Task: estimate the WC result for Sr2PtO4 (space group Cmmm).
Answer: computed energy band gap 0.88 eV

Q: What does r2SCAN give for MgCeSn (space group I4/mmm) (+2% equibiaxial strain in (100))?
A: The total magnetic moment per atom is 0.39 μB per atom.

Q: What does r2SCAN give for Ni3ZnAl2 (space group P4/mmm)?
A: The V/N is 11.7 Å^3/atom.

Q: What does HSE06 give for In7NSb6 (space group R3m) (remark: doubtful: it includes the strain energy of another functional's geometry)?
A: The ΔHf is 0.01 eV per atom.

Q: What does PET-MAD-S 1.6 (machine-learned potential) give for θ-Al2O3 (+1% equibiaxial strain in (001))?
A: The V/N is 9.5 Å^3/atom.
Measurements on unstrained Al2O3 (C2/m) find a volume of 9.37 Å³/atom (diffraction).

Q: What does SevenNet-l3i5 (machine-learned potential) give for Hf2Al (space group P63/mmc)?
A: The bulk modulus B is 106 GPa.

Task: estimate the r2SCAN+D3(BJ) result for ordered NbSe1.5Te0.5 (space group P-6m2).
Answer: ΔHf -0.85 eV per atom

Q: What does PBEsol give for AlNb2W3 (space group P4/mmm)?
A: The bulk modulus B is 232 GPa.

Q: What does HSE06 give for BaPdZn2Si (space group I4mm) (shear strain of +1.5% between the [110] and [001] directions)?
A: The density of states within about 0.2 eV of the Fermi energy is 0.384 states/eV per atom, the E(ε) − E(0) is 0.448 meV/atom and the shear stress component is 0.479 GPa.

Q: What does r2SCAN+D3(BJ) give for ZnPtO3 (space group R3c)?
A: The average electron effective mass is 1.05 m0.

Task: estimate the PET-OMAD-S (machine-learned potential) result for Cd2Zn4Se3Te3 (space group P3m1).
Answer: V/N 27.1 Å^3/atom

Task: estimate the PBEsol result for NiCo2GeSi2 (space group P4mm).
Answer: frequency of the lowest Γ-point optical mode (negative values denote imaginary frequencies) 73.69 cm-1

Q: What does HSE06 give for Au3Ag2 (space group C2/m)?
A: The density of states within about 0.2 eV of the Fermi energy is 0.216 states/eV per atom.

Q: What does PBEsol give for PbSn4S5 (space group C2/m)?
A: The V/N is 24.1 Å^3/atom.

Q: What does PBEsol give for Zr4AlC2As (space group P-6m2)?
A: The density of states within about 0.2 eV of the Fermi energy is 0.516 states/eV per atom, the shear modulus (VRH average) is 86.19 GPa, the E_VRH is 215.8 GPa, the single-crystal elastic constant C11 is 240.9 GPa, the single-crystal elastic constant C12 is 89.85 GPa and the single-crystal elastic constant C13 is 99.32 GPa.

Q: What does PBEsol give for Mg3HgZn2S2Se4 (space group P1)?
A: The ΔHf is -0.89 eV per atom.